At the hybrid DFT (HSE06) level, BaSn2Te3 [No. 2] (remark: doubtful: it includes the strain energy of another functional's geometry) shows an enthalpy of formation of -0.80 eV per atom.

At the DFT (r2SCAN) level, CaMgSe2 [Amm2] shows an enthalpy of formation of -1.77 eV per atom.

At the hybrid DFT (HSE06) level, Sr4Mg4GaSiSn2 [Pm] shows an enthalpy of formation of -0.50 eV per atom.

According to DFT (r2SCAN), Sc2In3N5 [R3m] has an enthalpy of formation of -0.79 eV per atom.

According to DFT-PBEsol, NbV3Cr2Co2 [No. 107] has an enthalpy of formation of -0.08 eV per atom.

In experiments on TiSi2 (Fddd), the formation enthalpy is -160 kJ/mol (mass spectrometry). At the TM level, C40 TiSi2 [No. 180] shows an enthalpy of formation of -0.73 eV per atom.

At the DFT (r2SCAN) level, LaNi2GeSb [No. 129] shows an enthalpy of formation of -0.76 eV per atom.

At the HSE06+D3(BJ) level, HfTaSe2Te2 [C2/m] (remark: doubtful: it includes the strain energy of another functional's geometry) shows an enthalpy of formation of -0.89 eV per atom.

According to DFT-PBEsol, ordered In0.8Al0.2P0.2Sb0.8 [No. 44] has an enthalpy of formation of -0.10 eV per atom.

At the DFT-PBEsol level, CsNaCuP [No. 11] shows an enthalpy of formation of -0.31 eV per atom.

At the DFT (r2SCAN) level, Sc4IrCu2Zn [R-3m] shows an enthalpy of formation of -0.56 eV per atom.

At the SevenNet-l3i5+D3(BJ) (machine-learned potential) level, LiNbO3-type ZnGeO3 shows an enthalpy of formation of -1.56 eV per atom.

According to hybrid DFT (HSE06), K3Ag2AuAs2 [C2/m] has an enthalpy of formation of -0.47 eV per atom.

According to TM, LiAg3ZrSe4 [No. 215] has an enthalpy of formation of -0.62 eV per atom.

At the hybrid DFT (HSE06) level, ZrPd2Zn2 [P4/mbm] (remark: doubtful: it includes the strain energy of another functional's geometry) shows an enthalpy of formation of -0.58 eV per atom.

According to hybrid DFT (HSE06), Pd8Si2P [C2/m] (remark: doubtful: it includes the strain energy of another functional's geometry) has an enthalpy of formation of -0.74 eV per atom.

At the WC level, SrCd2 [No. 74] shows an enthalpy of formation of -0.39 eV per atom.

At the DFT (r2SCAN) level, MnRu3Ir2 [No. 10] (remark: doubtful: it includes the strain energy of another functional's geometry) shows an enthalpy of formation of -0.02 eV per atom.

According to DFT (r2SCAN), ScGa3Al2P6 [No. 21] has an enthalpy of formation of -0.65 eV per atom.

According to DFT (r2SCAN), Mg4IrPdIn2 [No. 187] has an enthalpy of formation of -0.41 eV per atom.

At the PET-OMat-S (machine-learned potential) level, Mg3Y3Zn2Al [No. 189] (remark: doubtful: it relaxed to a cell whose proportions differ from the given one's by over 8%) shows an enthalpy of formation of -0.29 eV per atom.

At the DFT-PBEsol level, BaSrMgIn [F-43m] shows an enthalpy of formation of -0.27 eV per atom.

At the DFT-PBEsol level, Cs2UBr6 [No. 225] shows an enthalpy of formation of -1.70 eV per atom.

According to DFT (LDA), CaAg2ZnF8 [No. 12] (remark: doubtful: it includes the strain energy of another functional's geometry) has an enthalpy of formation of -2.18 eV per atom.

At the hybrid DFT (HSE06) level, NiSn2 [No. 62] (remark: doubtful: it includes the strain energy of another functional's geometry) shows an enthalpy of formation of -0.12 eV per atom.

According to PET-OMAD-S (machine-learned potential), ScZrGe [No. 129] has an enthalpy of formation of -0.75 eV per atom.

According to r²SCAN+D3(BJ), HfTiSnS6 [No. 8] has an enthalpy of formation of -1.31 eV per atom.

According to SevenNet-0 (machine-learned potential), HfZr2Ir2Cu [No. 12] (remark: doubtful: it relaxed to a cell whose proportions differ from the given one's by over 8%) has an enthalpy of formation of -0.61 eV per atom.

According to DFT-PBEsol, ordered Au2Zn0.5Cd0.5SiSe4 [No. 6] has an enthalpy of formation of -0.23 eV per atom.

At the DFT (r2SCAN) level, ordered CaSi0.5Ge0.5O3 [No. 225] shows an enthalpy of formation of -2.75 eV per atom.

At the DFT (r2SCAN) level, Co2RhNiAgAl5 [No. 38] shows an enthalpy of formation of -0.55 eV per atom.

According to r²SCAN-L, YRu2GeSi [No. 107] (remark: doubtful: it includes the strain energy of another functional's geometry) has an enthalpy of formation of -0.76 eV per atom.